DFT results

Al4NP2As in Pmm2, #25 was studied in HSE, where its calculated band gap equals 1.53 eV.
Within r²SCAN, Au5Cr in C2/m, #12 ([001] axis strained uniaxially by +2%) is found to have a calculated band gap of 0.00 eV.
Within HSE, WSSe in P-6m2, #187 (+1% equibiaxial strain in (0001), other strain components zero) is found to have a calculated band gap of 0.95 eV. In experiments on WSSe (P3m1), the optical gap is 1.84 eV (film, 1 layer, photoluminescence band centre).
ordered BaZn3.5Cd0.5 in P-4m2, #115 (uniaxial strain ∥ [110]: +2%, transverse dimensions constant) was studied in GGA-PBEsol, where its calculated band gap equals 0.00 eV.
C8H6I4 in P-1, #2 was studied in SCAN, where its calculated band gap equals 2.69 eV.
Within r²SCAN, Ti3C2Si in P63/mmc, #194 (+0.75% [11-20]/[0001] shear strain) is found to have a calculated band gap of 0.00 eV. When unstrained Ti3C2Si (P63/mmc) is measured, the band gap is 0 eV (a metal, no gap).
Within HSE, Cd3Pb2Se3Te2 in R3m, #160 (constrained to the Hg2Cd3Se3Te2 lattice) is found to have a calculated band gap of 1.03 eV.
Within HSE, InGa3PNSb2 in Pmm2 is found to have a calculated band gap of 0.00 eV.